Computed values

Bi3YO4Se2 (space group Amm2, orthorhombic), +1% biaxial strain in the (001) plane by HSE06 → theoretical smallest direct gap 2.543 eV
YAlO3 (space group Pnma), -1.2% uniaxial strain along [100] by DD-r2SCANH → theoretical smallest direct gap 8.643 eV
AgHg2LuSe2S2 (space group Cm) by r²SCAN → theoretical smallest direct gap 0.500 eV
ordered In0.8Al0.2N (space group Imm2, orthorhombic), -1.2% uniaxial strain along [010] by HSE06 → theoretical smallest direct gap 1.122 eV, energy relative to the unstrained cell 1.256 meV/atom, uniaxial stress, positive in tension -2.352 GPa
ordered Cd0.6Hg0.4Se (space group I-4m2, tetragonal), +1% uniaxial strain along [100] by r²SCAN → theoretical smallest direct gap 0.261 eV
BaZnO2 (space group Cmcm) by HSE06 → theoretical smallest direct gap 3.850 eV
T-NbYO4 by DD-RSH-CAM+SOC → theoretical smallest direct gap 6.965 eV; vs observed: NbYO4 (monoclinic fergusonite, C2/c): band gap 4.55 eV (powder, UV-vis diffuse reflectance)
ordered In0.5Ga0.5S0.5Te0.5 (space group P-3m1, trigonal) by HSE06+D3(BJ) → theoretical smallest direct gap 0.469 eV
Ga2Mg3O6 (space group R3m, rhombohedral), on the lattice of Mg3In2O6 by r2SCAN+D3(BJ)-ATM → theoretical smallest direct gap 2.342 eV
CoCaNaH6 (space group F-43m, cubic) by GW (G₀W₀@HSE06) → theoretical smallest direct gap 4.575 eV
HfBa6O8 (space group Fm-3m, cubic) by HSEsol → theoretical smallest direct gap 3.763 eV
ordered Mg0.4Cd0.6S (space group Imm2, orthorhombic), +2% biaxial strain in the (100) plane, other dimensions held by HSE06 → theoretical smallest direct gap 2.602 eV